B2Te5 (space group I4/m) by PW91 → mean atomic volume 27.4 Å3/atom
Fe5Co6Pt2Ni (space group P4mm), +1.5% uniaxial strain along [110] by PET-OMat-S (machine-learned potential) → mean atomic volume 12.1 Å3/atom
PdCoSi2 (space group P21/m) by PET-OMat-S (machine-learned potential) → mean atomic volume 13.4 Å3/atom
CsNaCl2 (space group R-3m), +3% biaxial strain in the (0001) plane by LDA → mean atomic volume 29.4 Å3/atom
AlB2N3 (space group Cm), at 3 GPa by LDA → mean atomic volume 8.5 Å3/atom
InGaPSb (space group Pm) by PBE+D4 → mean atomic volume 27.2 Å3/atom
PbVCrO4 (space group Pnma) by PBE+U → mean atomic volume 12.0 Å3/atom
Pb2SnS2Te (space group Immm), -3% biaxial strain in the (001) plane by PBEsol → mean atomic volume 26.2 Å3/atom
TaNbP2 (space group Pmm2), -1% uniaxial strain along [010] by PBEsol → mean atomic volume 15.4 Å3/atom
demicheleite-(Br) (bismuth thiobromide) (space group Pnma), +1.2% uniaxial strain along [010] by r²SCAN+rVV10 → mean atomic volume 27.4 Å3/atom [measured: unstrained BiSBr (Pnma): volume 26.00 Å³/atom (diffraction)]
MoReSe4 (space group P-6m2) by PBE+D3(BJ) → mean atomic volume 19.4 Å3/atom
MoGeC2 (space group P3m1), +1.5% uniaxial strain along [0001] by PBEsol → mean atomic volume 12.3 Å3/atom
HfNb3N4 (space group R-3m), at 6 GPa by PBEsol → mean atomic volume 10.5 Å3/atom
La2V2O9 (space group C2/m) by SevenNet-l3i5 (machine-learned potential) → mean atomic volume 13.7 Å3/atom
ScIrSi3 (space group I4mm) by PET-OMat-S (machine-learned potential) → mean atomic volume 16.4 Å3/atom
LaYCr2O6 (space group R3), at 5 GPa by SevenNet-l3i5+D3(BJ) (machine-learned potential) → mean atomic volume 11.4 Å3/atom